DFT results

In experiments on unstrained PtS (P42/mmc), the volume is 18.36 Å³/atom (diffraction). At the r2SCAN level, platinum monosulfide in P4<sub>2</sub>/mmc (-0.5% axial strain in the [100] direction) shows an average volume per atom of 18.6 Å³/atom.
At the HSE03 level, CuGaLaNi in R3m shows an average volume per atom of 19.1 Å³/atom.
According to PBEsol, Sc<sub>3</sub>Si<sub>2</sub> in P4/mbm has an average volume per atom of 18.7 Å³/atom.
In experiments on unstrained NbB (Cmcm), the volume is 11.39 Å³/atom (diffraction). At the optB88-vdW level, CrB-type niobium monoboride in Cmcm (+1.6% (001) biaxial strain) shows an average volume per atom of 11.8 Å³/atom.
According to LDA, Ru<sub>4</sub>Si<sub>3</sub>Zr in P4/mmm has an average volume per atom of 13.2 Å³/atom.
At the HSE06 level, Ag<sub>2</sub>P<sub>2</sub>Zr in P-3m1 shows an average volume per atom of 18.5 Å³/atom.
According to SevenNet-l3i5 (machine-learned potential), La2Sc3P4As in Imm2 has an average volume per atom of 22.6 Å³/atom.
At the HSE06 level, V6WPt in I4/mmm shows an average volume per atom of 13.4 Å³/atom.